We ran r2SCAN+rVV10 on tetragonal SnHgPo [P4/nmm] and found that its energy of formation is -0.06 eV/atom.

When CsGd2F7 [Cmmm] is calculated with DFT (r2SCAN) (remark: the magnetic order is undecided), the largest atomic moment is 6.85 μB, the magnetisation is 0.87 T and the lead of parallel spins over the best other order is 0.0 meV per magnetic atom.

When rhombohedral perovskite cesium tribromogermanate is calculated with DFT (PBE), the energy of formation is -1.14 eV/atom.

When MnF3 [Cmmm] is calculated with r2SCAN+U, the volume is 15.1 Å³/atom. As measured, MnF3 (C2/c) has a volume of 12.55 Å³/atom (diffraction).

We ran r2SCAN+U on rhombohedral MoFeMn2O6 [R3] and found that its volume is 11.1 Å³/atom.

We ran DFT (r2SCAN) on tetragonal NaSi2BO6 [P-4] and found that its net moment is 0.00 μB/atom.

We ran DFT (r2SCAN) on CoPt2Se4 [C2/m] and found that its energy of formation is -0.24 eV/atom.

When cubic TiAg3NaS4 [P-43m] is calculated with r2SCANh, the volume is 24.4 Å³/atom.

When hexagonal Ta4UC2N3 [P6_3mc] is calculated with DFT (r2SCAN), the density is 14.85 g/cm³, the cohesive energy is 7.77 eV/atom and the states at Fermi level is 0.154 per eV per atom.

When tetragonal BiAgOS [P4/nmm] is calculated with HSE06+D3, the energy of formation is -0.68 eV/atom.

When Cu2SO4 [Fddd] is calculated with r2SCAN+rVV10, the shear modulus is 24 GPa and the Young's modulus is 66 GPa.

We ran hybrid DFT (HSE06) on rhombohedral Bi2O3 (bismuth sesquioxide) [R-3c] and found that its computed least direct gap is 3.55 eV. Experimentally, Bi2O3 (β, tetragonal, P-421c) has a band gap of 2.58 eV.